Simulation summary

Q: What does PET-OMat-S+D3(BJ) (machine-learned potential) give for CaIn2P2 (R-3m)?
A: The V/N is 24.3 Å^3/atom.
As measured, CaIn2P2 (P63/mmc) has a volume of 24.39 Å³/atom (90 K, diffraction).

Task: estimate the r2SCAN result for Al5P4Sb (I-4).
Answer: lowest ω_opt(Γ) (< 0 if imaginary) 123.8 cm-1, κ_l,avg (300 K) 30.89 W/m·K, lattice thermal conductivity perpendicular to the c axis at 300 K 31.42 W/m·K, phonon thermal conductivity along the c-axis at 300 K 29.83 W/m·K and average lattice thermal conductivity of the isotopically pure crystal at 300 K 31.23 W/m·K

Q: What does r2SCAN give for ordered In0.5Ga0.5S (P21/m) (ε_biax = +2.4% in the (010) plane)?
A: The strain energy per atom is 3.571 meV/atom and the average in-plane stress (σ_xx + σ_yy)/2 (tensile > 0) is 0.795 GPa.

Q: What does SevenNet-l3i5 (machine-learned potential) give for ordered Ba2Sb0.75As0.25 (Amm2)?
A: The V/N is 43.3 Å^3/atom.

Q: What does HSE06 give for Cd2YSbO6 (R3) (cell parameters taken from Cd2YBiO6)?
A: The calculated band gap is 3.17 eV.

Task: estimate the RS-DDH+SOC result for Ba3Ti2O7 (Fmm2) (under uniaxial strain of -1.5% in the [010] direction).
Answer: calculated minimum vertical band gap 4.505 eV

Task: estimate the HSE12s result for ScZrRuPt (I-4m2).
Answer: calculated band gap 0.00 eV

Q: What does optB88-vdW give for TiPdAl (P63/mmc)?
A: The ΔH_f is -0.69 eV atom⁻¹.